DFT results

When Er3Pt4 (R-3) is calculated with r2SCAN, the real part of the dielectric function at 633 nm is -1.2 and the dielectric loss factor ε″ at 633 nm wavelength is 20.

When LiMn2(PO4)2·2H2O (P1) is calculated with r²SCAN+U, the Mn 3d PDOS per atom integrated over occupied states is 5.0, the occupied Mn 3d band centre relative to the VBM is -3.22 eV, the H 1s PDOS per atom integrated over occupied states is 0.4, the occupied H 1s band centre relative to the VBM is -8.70 eV, the P 3p PDOS per atom integrated over occupied states is 1.0 and the occupied P 3p band centre relative to the VBM is -6.38 eV.

When LuCrB4 (Pbam) is calculated with r2SCAN, the largest sphere-integrated spin magnetic moment is 1.52 Bohr magnetons and the altermagnetic stabilisation energy, min E_other − min EAM is -177 meV per magnetic atom.

Experiment gives CuWO4 (P-1) an ordered moment of 0.67 μB (for Cu). When CuWO4 (P-1) is calculated with r²SCAN+U, the largest sphere-integrated spin magnetic moment is 0.71 Bohr magnetons.